DFT results

Calculations on HfGeO₄ (Cmmm) with PET-OMAD-S (machine-learned potential) yield a softest optical mode frequency at q = 0 (negative if unstable) of 115.8 cm^-1.

With PET-OMat-S (machine-learned potential), we obtain for PbHgAuP₂ (Cm) ([001] axis strained uniaxially by -1.2%) a V/N of 23.6 Å³ per atom.

Calculations on PbS₂ (I4/mcm) ((100)-plane biaxial strain: -1%) with SCAN yield a V/N of 23.3 Å³ per atom.

Calculations on SiSe₂ (P3₂21) with LDA yield an elastic tensor component C33 of 107.5 GPa, an elastic tensor component C44 of 21.40 GPa, a Voigt-Reuss-Hill Poisson ratio ν_VRH of 0.335, a longitudinal wave speed cL in a polycrystal of 3.347 km s⁻¹, a speed of sound (shear waves, polycrystal) of 1.668 km s⁻¹ and an elastic Debye temperature θD of 193.2 K.

Calculations on ordered W₀.₅Mo₀.₅ (Ama2) (under biaxial strain of +3.6% in the (010) plane, other dimensions fixed) with GGA-PBEsol yield an average nearest-neighbor distance ⟨dNN⟩ of 2.628 angstrom, a shortest Mo nearest-neighbour distance of 2.556 angstrom and a maximum first-shell Mo–neighbour separation r_max of 3.182 angstrom.

Calculations on Bi₂V₂Cs₂O₇ (Imm2) with PBE+U yield a net spin moment of 0.31 μB per atom.

With PET-OMAD-S (machine-learned potential), we obtain for VHfN₂ (P-6m2) a modulus of rigidity (Hill average) of 142.3 GPa, an aggregate Young's modulus Y (VRH) of 364.2 GPa, an elastic tensor component C11 of 489.6 GPa, an elastic tensor component C12 of 171.2 GPa, an elastic tensor component C13 of 157.1 GPa and an elastic tensor component C33 of 524.4 GPa.

With GGA-PBEsol, we obtain for ordered Ga₀.₅Sc₀.₅N (P3m1) an electron effective mass of 0.20 mₑ.

With GGA-PBEsol, we obtain for ordered Hf₀.₅Zr₀.₅TaSi₂ (Pmm2) ((001)-plane biaxial strain: -2%) a DOS within ~0.2 eV of EF of 0.622 states/eV per atom.

Calculations on Sn3N4 (I-43d) with LDA (remark: doubtful) yield a direction-averaged hole mass mh (harmonic mean) of 0.718 mₑ.

With GGA-PBEsol, we obtain for NbAs (I4₁md) ((001)-plane biaxial strain: -2.4%) a softest optical mode frequency at q = 0 (negative if unstable) of 151.0 cm^-1.

Experiment gives VPt3 (I4/mmm) a saturation moment per atom of 0.025 μB (4.2 K, high-field magnetization to 150 kOe). With PW91, we obtain for D022 VPt3 (I4/mmm) a net spin moment of 0.14 μB per atom.

With vdW-DF-cx, we obtain for Pb2ZrHfO6 (I4mm) an electron effective mass of 0.31 mₑ.

With GGA-PBEsol, we obtain for NiCoSi₄ (C2/m) ((001)-plane biaxial strain: -1.5%) a lattice parameter along the a axis of 12.31 angstrom, a cell length b of 3.712 angstrom, a lattice parameter c of 6.622 angstrom, a calculated density of 5.111 g/cm^3, an average nearest-neighbor distance ⟨dNN⟩ of 2.281 angstrom and a shortest Si nearest-neighbour distance of 2.276 angstrom.

With LDA, we obtain for AuYO₂ (P6₃/mmc) ((0001)-plane biaxial strain: -1.5%) an average electronic part of the relative permittivity of 5.664, a static refractive index n(0) averaged over directions of 2.380 and a birefringence Δn (ne − no) of -0.100.

With GGA-PBE, we obtain for MgZnSi2O6 (R3) (on the lattice of MgZnGe2O6) an average nearest-neighbor distance ⟨dNN⟩ of 1.894 angstrom and an average of the 6 shortest interatomic distances from the Si site of 1.867 angstrom.

Calculations on PbBaOS (R3m) ([0001] axis strained uniaxially by -2%) with MACE-MPA-0 (machine-learned potential) yield an E(ε) − E(0) of 1.385 meV atom⁻¹ and a uniaxial stress (tension positive) of -0.882 GPa.

Calculations on Mn₂Ca₃O₇ (Cmcm) with r²SCAN yield a direction-averaged hole mass mh (harmonic mean) of 2.312 mₑ and a maximum local spin moment of 2.641 μ_B.

Calculations on Ga2PSb (R3m) (-3.6% biaxial strain in the (11-20) plane) with GGA-PBEsol (remark: doubtful: the gap is so narrow that the bands may be crossed or inverted) yield a calculated smallest valence-to-conduction band gap at the same k-point of 0.115 eV.

Calculations on ordered K₀.₅Na₀.₅HTe (Pm) ([010] axis strained by +3.6%, remaining dimensions unchanged) with PBE+D3 yield a calculated VBM–CBM gap of 2.13 eV.

Calculations on ZrSc₂CaO₆ (R32) with GGA-PBEsol yield a calculated density of 4.332 g/cm^3, an average nearest-neighbor distance ⟨dNN⟩ of 2.029 angstrom, a lattice parameter along the a axis of 5.570 angstrom, a lattice parameter c of 13.58 angstrom and an average of the 3 shortest interatomic distances from the Ca site of 2.230 angstrom.

With HSE03, we obtain for NiF₂ (P4₂/mnm) (using the MnF₂ cell parameters) a calculated VBM–CBM gap of 5.46 eV.

With GFN1-xTB (tight binding), we obtain for GeSi3 (R3m) (+1.2% uniaxial strain along [0001]) a calculated VBM–CBM gap of 0.22 eV.

With LDA, we obtain for TiSiC₂ (P3m1) ((0001)-plane biaxial strain: -1%) a calculated VBM–CBM gap of 0.98 eV.